Computed values

Task: estimate the PBEsol result for 3C-silicon carbide (F-43m, cubic) ((001)-plane biaxial strain: +1%).
Answer: V/N 10.5 A^3/atom
In experiments on unstrained SiC (F-43m), the volume is 10.35 Å³/atom (diffraction).

Q: What does PBEsol give for AlB2-type scandium diboride (P6/mmm, hexagonal) (applied [11-20]–[1-100] shear of +1.5%)?
A: The electron-phonon coupling parameter is 0.304 and the electronic mean free path ℓ at 300 K is 13.78 nm.

Task: estimate the r²SCAN result for iridium oxide (P42/mnm, tetragonal).
Answer: a-axis lattice constant 4.507 Å, unit cell dimension c 3.178 Å, density ρ 11.54 g/cm³ and average nearest-neighbor distance 1.968 Å
Experiment gives it a = 4.5, c = 3.15 Å (C4 (rutile) type) and a density of 11.7 g/cm³ (tetragonal, 298 K).

Q: What does PET-OMat-S (machine-learned potential) give for TiWN2 (P-6m2, hexagonal)?
A: The heat of formation is -1.07 eV atom⁻¹.

Task: estimate the AM05 result for ScAu (R-3m, rhombohedral).
Answer: V/N 18.8 A^3/atom
In experiments on ScAu (Pm-3m), the volume is 19.14 Å³/atom (diffraction).

Q: What does r²SCAN give for purple plague (AuAl2) (Fm-3m, cubic)?
A: The V/N is 18.1 A^3/atom.
In experiments on AuAl2 (Fm-3m), the volume is 18.00 Å³/atom (diffraction).

Q: What does PBE give for zinc germanium nitride (R-3m, rhombohedral) ((0001)-plane biaxial strain: -1.2%)?
A: The strain energy E_s is 4.132 meV/atom and the mean in-plane stress (negative in compression) is -5.978 GPa.

Task: estimate the LDA result for YAg (Pm-3m).
Answer: near-Fermi-level density of states (DOS, window half-width ≈ 0.2 eV) 0.671 states/eV per atom, average Fermi velocity 5.365 10⁵ m/s, G_Hill 33.26 GPa, E_VRH 87.95 GPa, single-crystal elastic constant C11 115.6 GPa and single-crystal elastic constant C12 65.70 GPa
In experiments on it, the C11 is 102.4 GPa (300 K, experiment quoted from Morris et al. 2004) and the C12 is 54 GPa (300 K, experiment quoted from Morris et al. 2004).

Task: estimate the PET-OMAD-S (machine-learned potential) result for MgTiB4 (Pmmm, orthorhombic).
Answer: G_Hill 184.5 GPa, E_VRH 409.8 GPa, highest zone-center phonon frequency of the computed cell 872.0 cm-1, ΔH_mix relative to MgB2 (P6/mmm) and TiB2 (P6/mmm) 40.39 meV/atom, Poisson's ratio (Voigt–Reuss–Hill average) 0.111 and v_L (polycrystal) 10.81 km s⁻¹

Q: What does PBEsol give for TaV2N3 (P-6m2) (remark: doubtful)?
A: The near-Fermi-level density of states (DOS, window half-width ≈ 0.2 eV) is 0.122 states/eV per atom.

Q: What does r²SCAN give for BaAlGeH (P3m1, trigonal) ((0001)-plane biaxial strain: -2%)?
A: The effective mass of electrons is 0.52 mₑ.

Q: What does PBEsol give for Sr3LaBi2 (Immm, orthorhombic)?
A: The heat of formation is -0.74 eV atom⁻¹.

Task: estimate the PBE0@PBE result for K2Te (Fm-3m).
Answer: calculated E_gap 3.66 eV

Task: estimate the PBE result for rock-salt KCl (Fm-3m).
Answer: effective mass of electrons 0.46 mₑ
Experiment gives it an electron mass of 0.92 m_e (rock salt, polaron mass).

Q: What does WC give for Ru2MoNi (P-6m2, hexagonal)?
A: The near-Fermi-level density of states (DOS, window half-width ≈ 0.2 eV) is 1.305 states/eV per atom and the average Fermi velocity is 3.113 10⁵ m/s.

Q: What does PET-MAD-S 1.6+D3(BJ) (machine-learned potential) give for half-Heusler HfPtGe (remark: without LO-TO splitting)?
A: The highest optical phonon frequency at Γ is 195 cm-1.

Q: What does PW91 give for beta-lithium aluminide (Fd-3m, cubic) (uniaxial [111] strain of -1.5%) (remark: doubtful)?
A: The unscreened plasma energy in the basal plane is 3.037 eV.

Task: estimate the WC result for Hf2Ni2SnGe (P-4m2).
Answer: calculated E_gap 0.48 eV

Task: estimate the HSEsol result for zinc-blende cadmium selenide.
Answer: calculated E_g (direct) 1.442 eV
Experiment gives it a band gap of 1.7 eV (sphalerite, 300 K, direct).

Q: What does PBEsol on HSE06 bands + spin-orbit coupling give for ScAlN2 (P3m1)?
A: The spherically averaged electron mobility μ_n (300 K) is 70.67 cm² V⁻¹ s⁻¹, the in-plane (basal) electron mobility at 300 K is 94.50 cm² V⁻¹ s⁻¹, the electron mobility along the c axis at 300 K is 23.01 cm² V⁻¹ s⁻¹, the μ_n (∥ strain plane, avg., 300 K) is 94.50 cm² V⁻¹ s⁻¹ and the cross-plane electron mobility (normal to the strained plane, 300 K) is 23.01 cm² V⁻¹ s⁻¹.

Q: What does PBEsol give for Al3GaP4 (P-43m, cubic)?
A: The isotropic average of the lattice thermal conductivity tensor at 300 K is 39.37 W/m-K and the isotropic average of the lattice thermal conductivity tensor at 300 K in the absence of isotopic disorder is 40.27 W/m-K.

Task: estimate the GW (G0W0 from PBEsol) result for B2NP (P-4m2, tetragonal) (uniaxial [001] strain of +0.5%).
Answer: calculated E_gap 1.35 eV

Q: What does AM05 give for HgZn2S3 (P3m1, trigonal) (remark: without LO-TO splitting)?
A: The highest optical phonon frequency at Γ is 331 cm-1.

Q: What does PET-MAD-S 1.6 (machine-learned potential) give for CaMg2As2 (P-3m1, trigonal) ((0001)-plane biaxial strain: +1.5%)?
A: The isotropic average of the lattice thermal conductivity tensor at 300 K is 5.877 W/m-K, the phonon thermal conductivity κ_ph in the plane normal to c at 300 K is 6.410 W/m-K, the phonon thermal conductivity along the c-axis at 300 K is 4.811 W/m-K and the isotropic average of the lattice thermal conductivity tensor at 300 K in the absence of isotopic disorder is 5.957 W/m-K.

Task: estimate the PET-MAD-S 1.6 (machine-learned potential) result for ZrSiC2 (P3m1, trigonal) (remark: without LO-TO splitting).
Answer: highest optical phonon frequency at Γ 803 cm-1

Q: What does LDA give for InBPSb (P3m1, trigonal) (remark: doubtful: the gap is so narrow that the bands may be inverted)?
A: The harmonic average of the effective mass of holes over crystal directions is 0.193 mₑ.

Task: estimate the Stillinger-Weber (force field) result for HgZn2Se2Te (P3m1, trigonal).
Answer: G_Hill 23.31 GPa, E_VRH 62.10 GPa, single-crystal elastic constant C11 103.9 GPa, single-crystal elastic constant C12 49.76 GPa, single-crystal elastic constant C13 40.05 GPa and single-crystal elastic constant C33 89.90 GPa

Q: What does PET-OMAD-S (machine-learned potential) give for Sn3WO8 (Immm)?
A: The V/N is 12.3 A^3/atom.

Q: What does PBEsol give for CdZnS2 (P63mc, hexagonal) (in the unit cell of HgZnS2)?
A: The harmonic average of the effective mass of holes over crystal directions is 0.368 mₑ.

Task: estimate the PBEsol result for GaAlN2 (P4/mmm) (-3% uniaxial strain along [001], other dimensions held).
Answer: strain energy E_s 11.34 meV/atom and uniaxial stress (tension positive) -14.22 GPa

Task: estimate the PBEsol result for alpha-tantalum hemicarbide.
Answer: heat of formation -0.67 eV atom⁻¹
When it is measured, the formation enthalpy is -210 kJ/mol (298.15 K).

Q: What does PBEsol give for Hf2TiC2N (P3m1, trigonal)?
A: The density ρ is 10.88 g/cm³, the average nearest-neighbor distance is 2.218 Å, the a-axis lattice constant is 3.174 Å, the unit cell dimension c is 7.742 Å and the mean distance d_avg of the 6 nearest atoms from the Ti site is 2.192 Å.